Computed values

| Crystal | Symmetry | System | Theory | Remark | Result | experiment |
|---|---|---|---|---|---|---|
| (11-20) LiDyS2 surface | R-3m | 3.9-Å-thick slab | DFT-PBE | - | largest spin moment on one atom 4.766 μB | - |
| SnPtSe4 | C2/m | free-standing 2D crystal, 2-layer slab | vdW-DF-C09 | - | calculated band gap 0.57 eV | - |
| Ti2NbVSi8 | Pmm2 | - | DFT (r2SCAN) | - | formation energy -0.43 eV/atom | - |
| layered hexagonal AlN | P63/mmc | (10-10) surface, 8.6 Å film | MS2 | doubtful: it includes the strain energy of another functional's geometry | surface energy 2.03 J/m2 | - |
| (11-20) PtPd2Bi3 surface | R-3c | 3.7-Å-thick slab | DFT-PBEsol | - | surface energy 0.69 J/m2 | - |
| (11-20) Co2AsI surface | P-6m2 | 10.8-Å-thick slab | DFT (r2SCAN) | - | work function 4.61 eV | - |
| (001) beta-FeB surface | - | 8.0-Å-thick slab | DFT (LDA) | - | work function 4.87 eV | FeB (Pnma): work function 3.6 eV |
| RbAu4In6 | P-6m2 | Cu substituting for Au (9-fold site), 25% Cu | DFT (r2SCAN) | - | density of states within about 0.4 eV of the Fermi level 0.320 states/eV per atom | - |
| LaNbN2Cl2 | R3m | free-standing 2D crystal, 2-layer slab | PBE+D3(BJ) | doubtful | electron affinity 5.63 eV | - |
| K2PdAs2 | Cmcm | - | PET-MAD-S 1.6 (machine-learned potential) | - | formation energy -0.63 eV/atom | - |
| ordered TiGe0.5Si1.5 | C2 | As_Si (next to 5 Si and 5 Ti), 16.7% As-doped | DFT-PBEsol | - | density of states within about 0.4 eV of the Fermi level 0.330 states/eV per atom | - |
| InGa5N6 | Cm | neutral In_Ga (site 5 of 5), vs. pure elements, 36 atoms/cell | DFT-PBEsol | - | formation energy 1.55 eV | - |
| (100) Sr4Bi2O surface | I4/mmm | 5.1-Å-thick slab | DFT-PBE | - | mean distance to the nearest neighbour 2.840 Å; distance between the film's outermost nuclei 3.370 Å; shortest distance between two atoms 2.486 Å | - |
| (001) TaNb2Al9 surface | Immm | 17.2-Å-thick slab | WC | - | density of states within about 0.2 eV of the Fermi level 0.336 states/eV per atom | - |
| Bi2RuScO6 | R3 | Sn_Bi (site 1 of 2), 1 of 6 replaced | DFT-PBEsol | doubtful | density of states within about 0.4 eV of the Fermi level 0.389 states/eV per atom; spin polarisation near the Fermi level -66.39 % | - |
| corundum V2O3 | - | - | PBEsol+U | - | largest spin moment on one atom 1.946 μB | ordered moment 1.2 μB (for V) |
| Pd3P2S8 | P-3m1 | - | PBE+D3(BJ) | - | calculated band gap 1.38 eV | optical gap 2.2 eV (approximate value) |
| (11-20) ordered In0.5Ga0.5N surface | R-3m | 7.8-Å-thick slab | DFT-PBEsol | - | surface energy 1.67 J/m2 | - |
| Cd3Zn3Se3TeS2 | Cm | - | DFT-PBE | - | electron effective mass 0.10 m_e | - |
| AlSnN2H | P-6m2 | neutral Sn_Al, vs. pure elements, 30 atoms/cell | rSCAN | doubtful: it includes the strain energy of another functional's geometry | formation energy 3.11 eV | - |
| (110) TiTaSi4 surface | F222 | 4.1-Å-thick slab | DFT-PBEsol | - | work function 3.88 eV | - |
| α-Ga2O3 | - | As_O, 8.33% As-doped | TPSS | - | net spin moment of the cell 1 μB; largest spin moment on one atom 0.341 μB | - |
| Ga2Sc2PN3 | I4/mmm | - | WC | doubtful | density of states within about 0.4 eV of the Fermi level 0.191 states/eV per atom | - |
| β-tin Si | I4_1/amd | - | GFN1-xTB (tight binding) | - | volume 16.8 Å³/atom | Si (Fd-3m): volume 20.02 Å³/atom (diffraction) |